Simulation summary

Task: estimate the r2SCAN result for Cr₄OS₃Br₄ (Pmm2).
Answer: theoretical band gap 0.5 eV

Q: What does LDA give for SnSiO4 (P-421m) (on the lattice of SnGeO4)?
A: The theoretical direct gap Eg,dir is 1.167 eV.

Task: estimate the MACE-MPA-0 (machine-learned potential) result for Cd2Hg3Se3Te2 (R3m).
Answer: V/N 33 Å³ per atom

Task: estimate the PBEsol result for CdHgBe2S4 (P3m1) (+1.5% uniaxial strain along [0001], other dimensions held).
Answer: average nearest-neighbour interatomic distance 2.246 Å, shortest center-to-vertex distance in the Cd coordination polyhedron 2.475 Å and maximum distance from Cd to its first-shell neighbors 2.501 Å

Task: estimate the MACE-MPA-0+D3(BJ) (machine-learned potential) result for Hf₂SiN₄ (I4̄2d) (under biaxial strain of +2.4% in the (001) plane).
Answer: energy relative to the unstrained structure 15.24 meV/atom and average in-plane stress (σxx + σyy)/2 (tensile > 0) 8.305 GPa

Q: What does PBE give for ErMnBC (P4₁) (remark: 4f levels left out)?
A: The theoretical band gap on the k-point mesh, which may exceed the true gap (0 if below 0.1 eV) is 0.00 eV.

Task: estimate the PBEsol result for RuCoNiSi₆ (P3m1) (strained +1.5% in shear between [112̄0] and [0001]).
Answer: density of electronic states g(E) within roughly 0.2 eV on either side of the Fermi level 0.351 states/eV per atom, energy relative to the unstrained structure 0.481 meV/atom and shear stress σs 0.792 GPa

Q: What does LDA give for Ca₂Mg₄SbBi₃ (Cm) (remark: doubtful)?
A: The conduction-band effective mass is 0.27 m0.

Task: estimate the PBEsol result for CaNiGeH (P4/nmm) (under biaxial strain of +0.5% in the (100) plane).
Answer: theoretical band gap 0.0 eV

Task: estimate the PBE result for Pt2P (P4/nmm).
Answer: density of electronic states g(E) within roughly 0.2 eV on either side of the Fermi level 0.668 states/eV per atom

Q: What does PBEsol give for RuCo₂NiSi₈ (Cm)?
A: The density of electronic states g(E) within roughly 0.4 eV on either side of the Fermi level is 0.351 states/eV per atom.

Q: What does PBEsol give for Ba₂ZrSnO₆ (Fm3̄m)?
A: The density is 6.742 g/cm³, the average nearest-neighbour interatomic distance is 2.244 Å, the cell length a is 8.301 Å and the average distance from the Ba site to its 12 nearest neighbors is 2.935 Å.

Q: What does HSEsol give for a 2D slab of Hf₄SnPtS₁₂?
A: The IP is 6.9 eV.

Task: estimate the revPBE result for GaAlNP (P3m1) (+1.6% biaxial strain in the (0001) plane, other dimensions held).
Answer: theoretical band gap 0.0 eV

In experiments on unstrained WP (Pnma), the volume is 14.39 Å³/atom (diffraction).
Q: What does WC give for WP (P6̄m2) (under biaxial strain of -3% in the (0001) plane)?
A: The V/N is 14 Å³ per atom.

Q: What does PBEsol give for Sc₃YAl₂N₆ (Cm)?
A: The conduction-band effective mass is 0.66 m0.

Q: What does r2SCAN give for 6H-Ba₄Ta₂O₉ (P6₃/m) (biaxially strained by +2.4% in the (0001) plane, cell otherwise fixed)?
A: The theoretical band gap is 4.5 eV.

Q: What does PBE give for HfTi2N3 (P-3m1)?
A: The density of electronic states g(E) within roughly 0.2 eV on either side of the Fermi level is 0.366 states/eV per atom.

Task: estimate the r2SCAN result for FeNiV₂O₈ (C2/m).
Answer: magnetic moment 0.5 Bohr magnetons per atom

Q: What does PBE give for IrCo₅ (Amm2) (external pressure of 3 GPa)?
A: The V/N is 11 Å³ per atom.

Task: estimate the PBEsol result for YbSi (Cmcm) (+0.8% strain applied along the [100] axis).
Answer: min. optical phonon freq. at Γ (imag. as negative) 82.91 cm^-1

Q: What does PBEsol give for PbHgTe₂ (R3̄m)?
A: The V/N is 30 Å³ per atom.

Measurements on unstrained PtSi (Pnma) find a volume of 14.79 Å³/atom (diffraction).
Q: What does r2SCAN give for orthorhombic PtSi (Pnma) (under biaxial strain of -2.25% in the (010) plane)?
A: The V/N is 15 Å³ per atom.

Q: What does r2SCAN give for LaTiSi2 (Pmn21) (-0.5% biaxial strain in the (001) plane)?
A: The density of electronic states g(E) within roughly 0.2 eV on either side of the Fermi level is 0.599 states/eV per atom.